First-principles data

ordered GeS₀.₂₅Se₀.₇₅ in Pm; rev-vdW-DF2; atomic volume: 22.8 Å³/atom
rhodium silicide Rh₃Si₂ in P3̄m1, +2% (0001) biaxial strain; LAK; atomic volume: 14.6 Å³/atom
strontium tantalum niobium oxide SrTaNb₂O₆ in Amm2; MACE-MPA-0 (machine-learned potential); atomic volume: 13.2 Å³/atom
ordered Zn₀.₇₅Hg₀.₂₅Se in Pm; DFT-PBEsol; atomic volume: 23.9 Å³/atom
Ba2TiSnO6 in Amm2; MACE-MPA-0 (machine-learned potential); atomic volume: 14.1 Å³/atom
Ga₄PN₃ in P4̄3m; GFN1-xTB (tight binding); atomic volume: 15.2 Å³/atom
YNi₂B₂C in I4/mmm; DFT-PBE; atomic volume: 10.9 Å³/atom
ordered Mg₀.₅Zn₀.₅O in P4/mmm, uniaxially strained by -3% along [110]; PET-OMat-S (machine-learned potential); atomic volume: 9.9 Å³/atom
TaMoS₃Se in P3m1; DFT (LDA); atomic volume: 18.2 Å³/atom
NaEuTl₂ intermetallic in P4/mmm; DFT-PBE; atomic volume: 29.6 Å³/atom
Ru3Si2 in P-6m2; DFT-r2SCAN; atomic volume: 14.6 Å³/atom
ScB₇N₈ in Amm2; GFN1-xTB (tight binding); atomic volume: 8.7 Å³/atom
rutile NiF₂ in P4₂/mnm, -1.2% (001) biaxial strain; DFT-PBEsol; atomic volume: 10.8 Å³/atom; vs measured: unstrained NiF2 (P42/mnm): volume = 11.11 Å³/atom (diffraction)
nickel germanide NiGe in P2₁3; DFT-PBEsol; atomic volume: 12.6 Å³/atom; vs measured: NiGe (Pnma): volume = 13.40 Å³/atom (diffraction)
W₂Ta intermetallic in Fmmm; DFT-PBE; atomic volume: 16.7 Å³/atom
Au in Fm3̄m; DFT (LDA); atomic volume: 16.7 Å³/atom; vs measured: volume = 16.88 Å³/atom (293 K, diffraction)
Ni2SiGe in Pmc21; DFT-PBE; atomic volume: 13.0 Å³/atom
ordered MgTe₀.₅S₀.₅ in P4/mmm; SevenNet-l3i5 (machine-learned potential); atomic volume: 22.3 Å³/atom
cadmium gallium carbide Cd₃GaC in Pm3̄m; DFT-PBEsol; atomic volume: 19.2 Å³/atom
OsNBr in P6̄m2; DFT (LDA); atomic volume: 14.1 Å³/atom
ordered Zr₀.₂₅Ti₀.₇₅N in R3̄m, -1.6% (0001) biaxial strain; DFT-PBEsol; atomic volume: 9.7 Å³/atom
platinum iridium silicide Pt₅Ir₃Si₈ in Pm, under an applied pressure of 4.5 GPa; DFT-PBEsol; atomic volume: 14.3 Å³/atom
sodium zirconium tungsten sulfide Na₂ZrWS₄ in P6̄m2; PET-OMAD-S (machine-learned potential); atomic volume: 18.1 Å³/atom
ordered Si₀.₅Ge₀.₅ in Pm; DFT (LDA); atomic volume: 21.1 Å³/atom